Q: What does r2SCAN meta-GGA give for Ba4AlGaTe8 [Pm, #6]?
A: The cell volume per atom is 37.4 Å^3/atom.

Q: What does r2SCAN meta-GGA give for Cr2Co [Fd-3m, #227]?
A: The cell volume per atom is 11.2 Å^3/atom.

Q: What does OFR2 give for RbTlIn2Cl4 [P2/m]?
A: The cell volume per atom is 32.0 Å^3/atom.

Q: What does DFT (PBEsol) give for La2AlGa [Pm, #6]?
A: The cell volume per atom is 27.2 Å^3/atom.

Experiment gives unstrained ZrSe3 (P21/m) a volume of 23.89 Å³/atom (diffraction).
Task: estimate the GFN1-xTB (tight binding) result for ZrSe3 [P21/m] (+1.5% biaxial strain in the (001) plane).
Answer: cell volume per atom 22.4 Å^3/atom

Q: What does HSEsol give for Mo2Al [P-3m1, #164]?
A: The cell volume per atom is 14.9 Å^3/atom.

Task: estimate the r²SCAN+SOC result for Hg4CdS3Se2 [I4mm, #107].
Answer: cell volume per atom 21.8 Å^3/atom

Q: What does PET-OMat-S (machine-learned potential) give for IrCu2Al4 [Cmmm, #65]?
A: The cell volume per atom is 14.6 Å^3/atom.

Task: estimate the DFT (PBEsol) result for GaAlAs2 [Pmm2, #25].
Answer: cell volume per atom 22.8 Å^3/atom

Q: What does MS1 give for LaYTl2S4 [P2/m, #10] ((001) biaxial strain, ε = +1.6%)?
A: The cell volume per atom is 28.7 Å^3/atom.

Q: What does GFN1-xTB (tight binding) give for CSi3 [C2/m, #12]?
A: The cell volume per atom is 16.5 Å^3/atom.

Q: What does r2SCAN meta-GGA give for Mg2Ge3 [Pnnm, #58]?
A: The cell volume per atom is 20.7 Å^3/atom.

Q: What does DFT-LDA give for MgLaAu2Zn2 [P-3m1, #164]?
A: The cell volume per atom is 19.3 Å^3/atom.

Q: What does BEEF-vdW give for In3AlAs3Sb [Pmm2, #25]?
A: The cell volume per atom is 30.0 Å^3/atom.

Q: What does TM give for PdCd2Au [Fmmm, #69]?
A: The cell volume per atom is 17.4 Å^3/atom.

Task: estimate the r2SCAN meta-GGA result for Hg2SnGeP4 [I-4, #82].
Answer: cell volume per atom 23.9 Å^3/atom